* Fe5Co2 [C2/m]: r2SCAN meta-GGA maximum on-site magnetic moment 3.00 Bohr magnetons, magnetization 2.49 T, abs((N_↑ − N_↓)/(N_↑ + N_↓)) at E_F 24 %, min(E_non-FM) − E_FM 113 meV per magnetic atom
* LiScB2O5 [P-1]: HSE06 hybrid DFT net spin moment 0.00 μ_B/atom
* ordered Nb3In0.5Al0.5 [Pm-3]: r2SCAN meta-GGA volumetric mass density 8.04 g/cm^3, decomposition energy (negative if stable) 36 meV per atom, energy of cohesion 5.71 eV atom⁻¹, total DOS at the Fermi energy 1.37 per eV per atom
* Sc2SiSe [I41/amd]: HSEsol net spin moment 0.00 μ_B/atom
* TaCr2 [P63/mmc]: DFT-LDA shear modulus μ 85 GPa, modulus of elasticity in tension 231 GPa
* ordered TiGa1.5Al0.5 [Cmmm]: r2SCAN meta-GGA volumetric mass density 5.96 g/cm^3, decomposition energy (negative if stable) 5 meV per atom, energy of cohesion 4.06 eV atom⁻¹, total DOS at the Fermi energy 0.36 per eV per atom
* Y4Ga2O [I4/mmm], (0 0 1) surface: r2SCAN meta-GGA surface energy σ 0.92 J m⁻²
* C40 tantalum digermanide, (11-21) surface: the study of adsorption in HSE06+D4 (starting from r2SCAN's structures) HSE06+D4 adsorption energy of hydrogen -0.41 eV
* Nb5Te4 [I4/m], (1 0 0) surface: r2SCAN meta-GGA (remark: perhaps lowered by a distortion) surface energy σ 0.36 J m⁻²
* BaIn6Sn [P4/mmm]: r2SCAN meta-GGA net spin moment 0.00 μ_B/atom
* ScZrN2 [R-3m]: r2SCAN+rVV10 heat of formation -2.17 eV atom⁻¹
* double perovskite lanthanum zinc titanate: HSE06 hybrid DFT computed bandgap 4.70 eV [measured: band gap = 3.9 eV (powder, diffuse reflectance)]
* MgZrN2 [I41/amd]: a search for surface states (r2SCAN) (remark: may differ on a face or cut of like energy) computed in-gap extent of unoccupied surface states below the bulk CBM 0.00 eV, computed extent of occupied surface states into the band gap 0.33 eV, computed energy range of the band gap covered by surface states 0.33 eV
* Co20Al3B6 [Fm-3m], (1 1 0) surface: r2SCAN meta-GGA surface energy σ 2.53 J m⁻²
* Bi4B6O15 [C2/c], point defect Si_B: the study of a defect in HSE06 (with r2SCAN+rVV10's lattice and size correction) acceptor transition level of the defect above the valence band maximum (HSE06) 3.92 eV, deepest defect transition level measured from the nearer of the VBM and CBM (HSE06) 0.71 eV, ionisation energy of the Si donor (E_CBM − E_D) from HSE06 0.71 eV
* Ti4PdZn [P4/mmm], (110) surface: r2SCAN meta-GGA work function φ 4.26 eV
* Ag7CuCr8Hf8S32 [Fmm2], (1 1 0) surface: r2SCAN meta-GGA ionization potential 5.49 eV
* magnesium heptaboride [Imma]: GGA-PBEsol atomic volume 7.8 Å³/atom [measured: volume = 7.95 Å³/atom (293 K, diffraction)]
* CaCuO2 [P4/mmm]: r2SCAN+rVV10 shear modulus μ 78 GPa, modulus of elasticity in tension 197 GPa
* Ba2CaO3 [P-3m1]: HSE06 hybrid DFT computed direct band gap 3.79 eV, computed band gap with SOC 3.63 eV
* Ag2HgSnSe2S2 [C2], (1 0 1) surface: r2SCAN meta-GGA (remark: on (101), next to S and Sn) E_a(H2(g) dissociative adsorption, r2SCAN) 0.609 eV, r²SCAN transition state energy for dissociative chemisorption of H2 0.61 eV, r2SCAN final-state (FS) energy of H2 split into neighbouring adsorbates -0.35 eV
* Ba4Pt3O9 [P1]: derived from a search for surface states (r2SCAN) (remark: may differ on a face or cut of like energy; a learned potential puts a cut that couldn't be used 0.39 J/m² lower) surface band gap as a percentage of the bulk gap at the semi-local level 0.00 %
* SrMg2N2 [P-3m1]: r2SCAN meta-GGA heat of formation -0.88 eV atom⁻¹
* strontium selenite [P21/m], (0 0 1) surface: r2SCAN+rVV10 (remark: about 0.4 eV more on a face of like energy) electron affinity at the semilocal level 1.86 eV, IE (semilocal DFT) 5.89 eV